Calculated properties

- Os2OCl8 (P-1, no. 2): HSE06+D3 calculated band gap 1.70 eV
- Ra2BiTaO6 (Fm-3m, no. 225): hybrid DFT (HSE06) calculated band gap 3.77 eV
- YbCuGa3 (C2/m, no. 12): DFT (PBE) calculated band gap 0.00 eV
- calcite-type ferric borate (R-3c, no. 167): hybrid DFT (HSE06) calculated band gap 3.72 eV
- Cs2NaSbBr6 (Fm-3m, no. 225): HSEsol calculated band gap 3.11 eV
- KCaSb (Pnma, no. 62): DD-r2SCANH with spin-orbit coupling calculated band gap 2.81 eV
- CdInGaTe4 (I-4, no. 82): hybrid DFT (HSE06) calculated band gap 1.81 eV
- MnCrS2 (Pmc2_1, no. 26): hybrid DFT (HSE06) calculated band gap 0.00 eV
- TlBiSe2 (Fd-3m): hybrid DFT (HSE06) calculated band gap 0.38 eV
- Ca2Pt (Pnma, no. 62): hybrid DFT (HSE06) calculated band gap 0.00 eV
- molybdenum sulfoselenide (P-3m1, no. 164): r2SCAN+D4 calculated band gap 0.90 eV; vs observed: MoSeS (P3m1): optical gap 1.68 eV (film, 1 layer, photoluminescence)
- Mg2IrH7 (R-3m, no. 166): DFT (r2SCAN) calculated band gap 4.34 eV
- double perovskite barium yttrium niobate: DD-r2SCANH with spin-orbit coupling calculated band gap 5.37 eV; vs observed: band gap 3.8 eV (powder, diffuse reflectance)
- YSb3F12 (Cm, no. 8): hybrid DFT (HSE06) calculated band gap 6.10 eV
- Sr2MgH6 (Fm-3m): r2SCANh calculated band gap 3.06 eV
- lithium hexafluoroplumbate(IV) (P-31m, no. 162): an optimally tuned hybrid with spin-orbit coupling calculated band gap 8.19 eV
- RePS (Pmn2_1, no. 31): DFT (r2SCAN) calculated band gap 0.00 eV
- ThZr2O6 (C2/c): hybrid DFT (HSE06) calculated band gap 5.32 eV
- half-Heusler TaIrSn, start: r²SCAN: GW (G0W0@r2SCAN) calculated band gap 1.39 eV; vs observed: optical gap 2.4 eV (diffuse reflectance)
- MgNiFeO4 (Imma): r2SCAN+U calculated band gap 0.47 eV
- CaBiS2Cl (Pnma, no. 62): r2SCAN+rVV10 calculated band gap 2.57 eV
- Hg4Se3S (Pm, no. 6): optB86b-vdW calculated band gap 0.77 eV
- BaTiN2 (P4/nmm, no. 129): hybrid DFT (HSE06) calculated band gap 1.80 eV
- rhombohedral perovskite caesium germanium bromide: an optimally tuned hybrid with spin-orbit coupling calculated band gap 2.11 eV
- Mg5Be2B12 (P2/m, no. 10): DFT (PBE) calculated band gap 0.00 eV
- Tl3ScF6 (Imm2): hybrid DFT (HSE06) calculated band gap 3.91 eV
- Ga3IrSe3 (R3m, no. 160): hybrid DFT (HSE06) calculated band gap 1.35 eV
- Zn(OH)2·H2O (Pc, no. 7): hybrid DFT (HSE06) calculated band gap 4.84 eV
- silver(I) sulfide (Cmcm, no. 63): r2SCAN+D4 calculated band gap 0.25 eV; vs observed: Ag2S (P21/c): band gap 1.0 eV (300 K)
- Na5AuAs2 (R-3m), start: r²SCAN: GW (G0W0@r2SCAN) calculated band gap 1.36 eV
- dimagnesium cobalt pentahydride (I4mm, no. 107): hybrid DFT (HSE06) calculated band gap 1.02 eV; vs observed: Mg2CoH5 (P4/nmm): band gap 2.0 eV (empty Mg p-states to valence band edge, X-ray absorption and emission)
- IrSbTe (Pca2_1, no. 29): DFT (r2SCAN) calculated band gap 0.74 eV